LiZn₂ (P6/mmm, hexagonal) / PBE+D3(BJ) / lowest optical phonon frequency at Γ (imaginary shown as negative): -131.8 1/cm
Pt2PdNiSi4 (Pm), at 4 GPa / LDA / computed E_gap: 0.0 eV
BiGe₂SbTe₅ (P3m1, trigonal) / LDA / computed E_gap: 0.2 eV
InBN2 (P-62m) / LDA / computed direct band gap: 1.144 eV
tetragonal Sr₂MgWO₆ / LDA (remark: doubtful) / mh* (harmonic average over directions): 1.912 mₑ
InAl₃N₄ (P3m1, trigonal), -1.2% uniaxial deformation along [0001] / revPBE / computed direct band gap: 1.704 eV
GaAl₃As₃Sb (Pmm2, orthorhombic) / GFN1-xTB (tight binding) (remark: without LO-TO splitting) / maximum zone-center phonon frequency (no LO-TO splitting): 374 1/cm
Hf₂ZrNbO₈ (Amm2, orthorhombic), -0.75% uniaxial deformation along [100] / PBEsol (remark: doubtful) / density of states N(E) averaged over approximately EF ± 0.4 eV: 0.306 states/eV per atom
Mg₂PBr (R3̄m, rhombohedral) / MACE-MPA-0 (machine-learned potential) (remark: without LO-TO splitting) / maximum zone-center phonon frequency (no LO-TO splitting): 292 1/cm
face-centered cubic Rh, at 6 gigapascals / PET-OMat-S (machine-learned potential) / volume per atom: 14 Å^3/atom; vs experiment: Rh (Fm-3m) at ambient pressure: volume 13.75 Å³/atom (diffraction)
paraelectric LiNbO3 (R-3c), at 16 GPa / HSE06@PBE / computed E_gap: 4.7 eV; vs experiment: LiNbO3 (R3c) at ambient pressure: optical gap 3.9 eV (single crystal)
GeSi₂O₆ (C2, monoclinic), -0.75% uniaxial deformation along [001] / rigid-ion Morse (force field) / volume per atom: 14 Å^3/atom
FeSb (P6₃/mmc, hexagonal), FM / r2SCAN / density of states N(E) averaged over approximately EF ± 0.4 eV: 1.048 states/eV per atom / spin polarization near EF: -55.80 % / maximum local spin moment: 2.221 Bohr magnetons
Hf2CdP2 (P4mm), at 10 GPa / revPBE / density of states N(E) averaged over approximately EF ± 0.2 eV: 0.502 states/eV per atom
BaGa₂ZrO₆ (P4/mmm, tetragonal) / PBE0@PBE / computed direct band gap: 4.826 eV
BaCu₂Se₂ (I4/mmm, tetragonal) / GW (G₀W₀@PBE) / computed direct band gap: 0.891 eV; vs experiment: BaCu2Se2 (Pnma): optical gap 1.8 eV (roughly, at room temperature, by optical transmission and diffuse reflectance, on a polycrystal)